compound, symmetry, case, functional, remark, result, experiment
tetragonal PbFr2Cl4, I4/mmm, -, rMS-RPBEl, -, formation enthalpy -1.58 eV per atom, -
monoclinic Zn2As2O7, C2/m, -, PET-OMat-S (machine-learned potential), -, cell volume per atom 12.5 Å^3/atom, "Zn2As2O7 (C2/c): volume 12.13 Å³/atom (240 K, diffraction)"
Li3Rh6SiGe2, Immm, -, r2SCAN+rVV10, -, theoretical E_gap 0.00 eV, -
rhombohedral Al2GaIn2N5, R3m, -, DFT (PBEsol), -, frequency of the lowest Γ-point optical mode (negative values denote imaginary frequencies) 60.86 cm-1, -
trigonal PtZrHfS6, P3m1, (0001)-plane biaxial strain: +1.5%, rVV10, -, cell volume per atom 22.1 Å^3/atom, -
monoclinic GaIn3P3As, Pm, (001)-plane biaxial strain: -1.5%, DFT (r2SCAN), -, ΔE vs. the undeformed cell 4.914 meV/atom; ⟨σ_∥⟩ (tension positive) -2.128 GPa, -
Pb2Ge2PAs3, C2, -, DFT (r2SCAN), without LO-TO splitting, highest Γ-point phonon frequency 364 cm-1, -
tetragonal MgC2, P4_2/mnm, (001)-plane biaxial strain: +1%, M06-2X, -, theoretical E_gap 6.56 eV, -
trigonal SnLiNaF6, P312, -, RPA@r2SCAN, -, formation enthalpy -2.89 eV per atom, -
tetragonal Ti2W2Ge3Si5, P4mm, -, hybrid DFT (HSE06), -, cell volume per atom 14.2 Å^3/atom, -
ZrPtPb, F-43m, on the lattice of ZrPtSn, hybrid DFT (HSE06), -, theoretical E_gap 1.16 eV, -
tetragonal Lu3Si2N3O4, I-4m2, -, hybrid DFT (HSE06), -, CBM effective mass 0.42 m_e, -
rhombohedral CaNa2GeCl6, R3, -, DFT (r2SCAN), -, frequency of the lowest Γ-point optical mode (negative values denote imaginary frequencies) 77.93 cm-1; mean high-frequency relative permittivity 3.106; zero-frequency electronic refractive index (directional average) 1.762; signed birefringence (n_ε − n_ω) 0.005, -
rhombohedral Al8Zr3Y, R3m, -, MACE-MPA-0 (machine-learned potential), -, elastic constant C44 77.33 GPa; Voigt-Reuss-Hill Poisson ratio ν_VRH 0.236; aggregate compressional wave velocity V_P 7.155 km s⁻¹; shear sound speed (polycrystalline) 4.206 km s⁻¹; Debye temperature Θ_D from the average sound velocity 527.2 K, -
tetragonal In2Rh3Ti, P4/mmm, -, PBEsol+SOC, -, mean density of states in a window of roughly ±0.2 eV centred on E_F 0.500 states/eV per atom, -
tetragonal WGaO4F, P4/nmm, -, EV93, -, directional harmonic mean hole mass ⟨1/m_h*⟩⁻¹ 2.500 m_e, -
hexagonal Sn2Al3RhY3, P-62m, -, MACE-MPA-0 (machine-learned potential), -, formation enthalpy -0.76 eV per atom, -
hexagonal ordered In0.5Al0.5Ag3, P-6m2, -, DFT (r2SCAN), -, formation enthalpy -0.03 eV per atom, -
tetragonal AlCd2KSe4, I-4, at a pressure of 2 GPa, GLLB-SC, -, theoretical E_gap 2.39 eV, -
YTlSe3, R3m, -, MACE-MPA-0+D3(BJ) (machine-learned potential), -, frequency of the lowest Γ-point optical mode (negative values denote imaginary frequencies) 25.42 cm-1, -
Sc2SSe2, Immm, -, MS0, -, directional harmonic mean hole mass ⟨1/m_h*⟩⁻¹ 0.360 m_e, -
ScCuIn, P63/mmc, -, MACE-MPA-0 (machine-learned potential), -, cell volume per atom 19.0 Å^3/atom, -
monoclinic Sn3CdPb2Se6, C2/m, -, DFT (LDA), -, theoretical lowest direct bandgap 0.244 eV, -
monoclinic ZnAg2SiO4, Pc, (001)-plane biaxial strain: -3%, hybrid DFT (HSE06), -, theoretical E_gap 2.17 eV, -
trigonal Al8P4As3Sb, P3m1, -, SevenNet-0 (machine-learned potential), -, frequency of the lowest Γ-point optical mode (negative values denote imaginary frequencies) 33.03 cm-1, -
tetragonal Co3Rh3MoTi, P-4m2, -, r2SCAN-L, -, mean density of states in a window of roughly ±0.2 eV centred on E_F 0.751 states/eV per atom, -
tetragonal GeSi2, I-4m2, (001)-plane biaxial strain: -1%, WC, -, theoretical E_gap 0.35 eV, -
1T-ZrSe2, P-3m1, -, rev-vdW-DF2, -, relative energy vs. the R-3m polymorph -11.53 meV/atom, -
monoclinic Al2Ga3N4P, Cm, (010)-plane biaxial strain: -2%, PET-OMat-S (machine-learned potential), without LO-TO splitting, highest Γ-point phonon frequency 696 cm-1, -
MgIn2Se4, Fd-3m, -, DFT (r2SCAN), -, frequency of the lowest Γ-point optical mode (negative values denote imaginary frequencies) 43.01 cm-1, -
rutile SnO2, P42/mnm, -0.75% biaxial strain in the (100) plane, vdW-DF-C09, -, ΔE vs. the undeformed cell 0.650 meV/atom; ⟨σ_∥⟩ (tension positive) -1.142 GPa, -
Sr4Mn4Sn3Ge, I4mm, -, DFT (PBEsol), not the ground state, mean density of states in a window of roughly ±0.4 eV centred on E_F 0.832 states/eV per atom; near-E_F spin polarization -21.02 %; VRH shear modulus G 23.73 GPa; E_VRH 59.73 GPa; highest Gamma-point phonon wavenumber of the calculated cell 215.2 cm-1; maximum local spin moment 3.467 μB, -